| Crystal | Symmetry | Case | Functional | Remark | Result | lab value |
|---|---|---|---|---|---|---|
| rutile MgF2 | - | - | GW (G0W0@PBEsol) | - | calculated band gap 11.39 eV | optical gap = 11.8 eV (single crystal) |
| monoclinic TaZrCoSi2 | C2/m, #12 | - | MS-PBEl | - | calculated band gap 0.00 eV | - |
| cubic Ba4Ga6O12S | I-43m, #217 | - | SevenNet-l3i5+D3(BJ) (machine-learned potential) | - | lowest optical phonon at the zone centre (negative if imaginary) 43.26 cm⁻¹ | - |
| monoclinic In4Hf3PbTe4 | Pm, #6 | - | r2SCAN | - | density of states within about 0.4 eV of the Fermi level 0.451 states/eV per atom | - |
| orthorhombic RhCu2Al4 | Cmmm, #65 | - | MS0 | - | density of states within about 0.2 eV of the Fermi level 0.237 states/eV per atom | - |
| BAl3N2P2 | P3m1 | - | vdW-DF-cx | doubtful: it includes the strain energy of another functional's geometry | formation energy -0.41 eV/atom | - |
| BaSrCo4O8 | P-3 | -1.5% uniaxial strain along [0001] | PBEsol | - | volume 13.8 Å³/atom | - |
| Eu4Sb2O | I4/mmm | +1.6% biaxial strain in the (001) plane | PBEsol | - | lattice constant a 4.842 Å; lattice constant c 16.34 Å; density 7.519 g/cm³; mean distance to the nearest neighbour 2.728 Å; shortest distance from O to its first shell of neighbours 2.421 Å; longest distance from O to its first shell of neighbours 2.421 Å | unstrained Eu4Sb2O (I4/mmm): a = 4.919, c = 17.124 Å |